Computed values

| formula | space group | case | functional | remark | result | experimental value |
|---|---|---|---|---|---|---|
| Cd5ZnS3Te3 | Cm | Hg_Cd center (site 2 of 5), 1 of 15 replaced | hybrid DFT (HSE06) | - | theoretical largest spacing between adjacent energy levels near the Fermi level 1.374 eV; theoretical occupied-unoccupied gap 1.374 eV | - |
| WMo3S2Se6 | Pm | V_Se (q = 0) center (site 2 of 6), 24-atom simulation cell | DFT (r2SCAN) | - | theoretical largest spacing between adjacent energy levels near the Fermi level 0.349 eV; theoretical occupied-unoccupied gap 0.349 eV | - |
| scheelite-type SrMoO4 | I41/a | Gd substituting for Sr, 1 in 4 | hybrid DFT (HSE06) | - | theoretical largest spacing between adjacent energy levels near the Fermi level 4.238 eV; theoretical occupied-unoccupied gap 0.000 eV; net magnetic moment of the simulation cell (spin only) 8 Bohr magnetons; maximum spin magnetic moment on a single atom 6.871 Bohr magnetons | - |
| CaGeP2O8 | C2/c | neutral Ca vacancy, 48-atom cell | LC-ωPBE | - | theoretical largest spacing between adjacent energy levels near the Fermi level 6.308 eV; theoretical occupied-unoccupied gap 5.517 eV; net magnetic moment of the simulation cell (spin only) 2 Bohr magnetons; maximum spin magnetic moment on a single atom 0.600 Bohr magnetons | - |
| InGaZnO4 | R3m | Ir_Ga center, 1 of 4 replaced | DSH | doubtful | theoretical largest spacing between adjacent energy levels near the Fermi level 2.764 eV | undoped InGaZnO4 (R-3m): band gap = 3.27 eV (powder, optical gap) |
| teepleite (Na2H4BO4Cl) | - | Br_Cl center, 1 of 4 replaced | DFT-PBEsol | - | theoretical largest spacing between adjacent energy levels near the Fermi level 4.599 eV; theoretical occupied-unoccupied gap 4.599 eV | - |
| Ba2ThCu2Se5 | C2/m | Cu_Se (q = 0) center (site 1 of 3), 30-atom simulation cell | hybrid DFT (HSE06) | - | theoretical largest spacing between adjacent energy levels near the Fermi level 1.404 eV; theoretical occupied-unoccupied gap 0.000 eV | - |
| AgInSe2 | R-3m | Ge substituting for Ag, 1 in 7 | r²SCAN+D3(BJ)-ATM | - | theoretical largest spacing between adjacent energy levels near the Fermi level 0.356 eV; theoretical occupied-unoccupied gap 0.000 eV | undoped AgInSe2 (chalcopyrite, I-42d): band gap = 1.24 eV |
| RbCrCl3 | C2/c | Bi_Cr center (site 2 of 2), 1 of 8 replaced | r²SCAN+rVV10 | not the ground state | theoretical largest spacing between adjacent energy levels near the Fermi level 1.204 eV; theoretical occupied-unoccupied gap 1.204 eV | - |
| Bi2SiO5 | Cmc2_1 | Ge_Si center, 1 of 4 replaced | r²SCAN0 | - | theoretical largest spacing between adjacent energy levels near the Fermi level 5.127 eV; theoretical occupied-unoccupied gap 5.127 eV | - |
| HgZn5Se6 | P1 | neutral Hg-on-Zn antisite (site 1 of 5), 24-atom cell | hybrid DFT (HSE06) | - | theoretical largest spacing between adjacent energy levels near the Fermi level 1.616 eV; theoretical occupied-unoccupied gap 1.616 eV | - |
| InGa2P3 | R3 | - | mBJ | - | theoretical largest spacing between adjacent energy levels near the Fermi level 1.897 eV; theoretical occupied-unoccupied gap 1.897 eV | - |
| Li2TiF6 | P-31m | O_F center, 16.7% O-doped | DSH | doubtful | theoretical largest spacing between adjacent energy levels near the Fermi level 7.112 eV | - |
| RuGa2 | Fddd | In substituting for Ga, 1 in 32 | hybrid DFT (HSE06) | - | theoretical largest spacing between adjacent energy levels near the Fermi level 0.548 eV; theoretical occupied-unoccupied gap 0.548 eV | undoped RuGa2 (Fddd): optical gap = 0.85 eV (298 K) |
| GeSi10C | P3m1 | - | HISS | - | theoretical largest spacing between adjacent energy levels near the Fermi level 0.482 eV; theoretical occupied-unoccupied gap 0.482 eV | - |
| Cd8SeTe7 | P3m1 | As substituting for Se, 1 in 4 | hybrid DFT (HSE06) | - | theoretical largest spacing between adjacent energy levels near the Fermi level 1.374 eV; theoretical occupied-unoccupied gap 0.000 eV | - |